Calculated properties

| Compound | Symmetry | System | Method | Remark | Result | experiment |
|---|---|---|---|---|---|---|
| rhombohedral ordered PbS$_{0.5}$Se$_{0.5}$ | R$\bar{3}$m, No. 166 | - | r2SCAN | - | density 7.782 g/cm³; mean distance to the nearest neighbour 3.019 Å; lattice constant a 4.296 Å; lattice constant c 21.05 Å; mean distance from the Pb site to its 6 nearest neighbours 3.038 Å | - |
| rhombohedral NaAgNb$_{2}$O$_{6}$ | R3, No. 146 | under 2 GPa | GLLB-SC | doubtful | hole mass (harmonic mean over directions) 2.287 m_e | - |
| BiNaK$_{2}$F$_{6}$ | P4/mmm | - | HSE06@PBE | - | calculated smallest direct gap 4.500 eV | - |
| monoclinic PdSeS | P2$_{1}$/c, No. 14 | - | r²SCAN+rVV10 | doubtful: the gap is so narrow that the bands may be crossed or inverted | calculated smallest direct gap 0.711 eV | PdSeS (alloy, Pbca): band gap = 0.65 eV |
| antifluorite PtK$_2$Cl$_6$ | No. 225 | - | PBE | - | volume 28 Å³/atom | volume = 25.00 Å³/atom (20 K, diffraction) |
| tetragonal TiAlN$_{2}$ | P$\bar{4}$m2, No. 115 | - | TPSS | - | calculated band gap 0.0 eV | - |
| monoclinic Ni$_{4}$SiHf$_{3}$ | Pm, No. 6 | - | PBEsol | - | density 11.35 g/cm³; mean distance to the nearest neighbour 2.477 Å; lattice constant a 4.893 Å; lattice constant b 3.963 Å; lattice constant c 6.042 Å; β of the conventional cell 94.34 ° | - |
| monoclinic V$_{2}$Cr$_{2}$O$_{3}$F$_{9}$ | C2, No. 5 | - | PBE+U | - | formation energy -2.8 eV/atom | - |
| hexagonal K$_{3}$Cl$_{2}$I | P$\bar{6}$m2, No. 187 | - | PBE | - | hole mass (harmonic mean over directions) 1.211 m_e | - |
| rhombohedral ordered CdSe$_{0.5}$Te$_{0.5}$ | R3m, No. 160 | - | PBE | - | density 5.432 g/cm³; mean distance to the nearest neighbour 2.732 Å; lattice constant a 4.535 Å; lattice constant c 22.21 Å; shortest distance from Cd to another atom 2.682 Å | - |
| PdCoGaAl | P4mm | at 2 GPa | PBEsol | - | change in volume -1.084 % | - |
| 2H-SiC | P6$_{3}$mc, No. 186 | hexagonal wurtzite as starting point | PW91 | doubtful: it includes the strain energy of another functional's geometry | energy relative to the P63mc structure 3.72 meV/atom | - |
| Na3OCl | Pm-3m | -1% biaxial strain in the (001) plane | LDA | - | lowest optical phonon at the zone centre (negative if imaginary) 74.07 cm⁻¹; mean electronic relative permittivity 2.971; long-wavelength refractive index (mean over directions) 1.724; birefringence (extraordinary less ordinary index) 0.003 | - |
| monoclinic Pt$_{3}$Pd$_{4}$NiSi$_{8}$ | Pm, No. 6 | under 6 GPa | LDA | - | volume 14 Å³/atom | - |
| tetragonal Eu$_{2}$WB$_{2}$ | P4$_{2}$/mnm, No. 136 | - | PBE+U | - | lattice constant a 6.099 Å; lattice constant c 11.23 Å | - |
| hexagonal MoPb$_{2}$ | P6$_{2}$22, No. 180 | - | r2SCAN | - | volume 22 Å³/atom | - |